Computed values

Zr2MoC2 in P4/mbm by SG4 → D(E) averaged from about 0.2 eV below to about 0.2 eV above EF 0.274 states/eV per atom
silver in Fm-3m, #225, (111) in-plane biaxial strain of -1.5% by hybrid DFT (HSE06) → calculated electronic band gap 0.00 eV [experiment: unstrained Ag (Fm-3m): band gap 0 eV (a metal, no gap)]
YInTa2O8 in P2, #3, in the unit cell of LaYTa2O8 by DFT (r2SCAN) → energy at which optical absorption first reaches 10 per micrometre 4.241 eV, spectral reflectance at 589 nm 14.19 %, refractive index n (λ = 589 nm) 2.209, optical constant k at λ = 589 nm 0.000, refractive index n (λ = 193 nm) 2.125, optical constant k at λ = 193 nm 1.460
InBiTe2 in C2/c by mBEEF → calculated electronic band gap 0.00 eV